DFT results

trigonal In2GaAlN4 (space group P3m1), point defect Ga(In) (q = 0) (site 2 of 2), 32-atom supercell, referenced to the pure elements by PBEsol -> ΔE_f -1.4 eV
B2 CoGa (space group Pm-3m), (110) surface, 8.2 Å film by PBE -> computed E_gap 0.0 eV
indium monosulfide (InS), two-dimensional crystal by r2SCAN -> ionization energy 6.7 eV
triclinic Sc6InGaAl4N12 (space group P-1) by PET-OMat-S (machine-learned potential) -> heat of formation -1.3 eV/atom
HfZrN2 (space group P-6m2), P substituting for N, 1 in 18 by SevenNet-0 (machine-learned potential) -> substitution energy E_sub 2.9 eV
orthorhombic antimony(III) telluride (Sb2Te3) (space group Pnma), two-dimensional crystal, 1L by PBE+D3(BJ) -> ionization energy 4.8 eV
monoclinic ordered WSe0.25Te1.75 (space group Cm), point defect I(Te) (site 6 of 7), 1-in-14 replacement by r2SCAN+rVV10 -> lattice parameter along the a axis 29.14 angstrom, unit cell dimension b 3.504 angstrom, c-axis length 6.065 angstrom, doped-site bond distance d_avg, averaged over the 3 nearest neighbours 2.758 angstrom, relative variation of the volume per atom 0.587 %
rhombohedral AlGaO3 (space group R3c), point defect Ga(Al) (q = 0), 40-atom supercell by r2SCAN+D4 -> computed largest spacing between adjacent energy levels near the Fermi level 4.829 eV, computed energy gap between occupied and unoccupied states 4.829 eV; vs experiment: AlGaO3 (alloy, R-3c): band gap 6.45 eV (film, XPS energy-loss onset)
cubic ordered In0.25Ga0.75Sb (space group P-43m) by MACE-MPA-0+D3(BJ) (machine-learned potential) -> longitudinal wave velocity of the polycrystalline aggregate 3.822 km s⁻¹, v_t (polycrystal) 2.008 km s⁻¹, θ_D from elastic constants 214.7 K
Hg, (101) film, about 12 Å thick, with Cd for the outermost Hg by PBEsol+SOC -> mean density of states in a window of roughly ±0.2 eV centred on E_F 0.313 states/eV per atom
(110) fcc cobalt surface, 7.5 Å thick layer by PBE -> net magnetic moment μ 1.7 μB/atom
orthorhombic ordered Ge0.5Si0.5O2 (space group Cmmm) by LDA -> computed E_gap 3.1 eV
Mg2Be4P3N (space group Cm), (010) surface, 7.0 Å film by vdW-DF-cx -> ionization energy 4.8 eV
trigonal In2AlN3 (space group P3m1), point defect In(Al) (q = 0) (site 2 of 2), 36-atom supercell, referenced to the pure elements by PBEsol -> ΔE_f 2.2 eV
MnPTe3, point defect Ge(P) in a sheet, 1-in-6 replacement by r2SCAN (remark: doubtful) -> work function φ 4.8 eV
stishovite (silicon dioxide), (100) surface, 4.2 Å thick layer by PBE -> computed smallest valence-to-conduction band gap at the same k-point 4.803 eV; vs experiment: bulk SiO2 (P42/mnm): optical gap 8.75 eV (single crystal, 290 K, optical absorption threshold)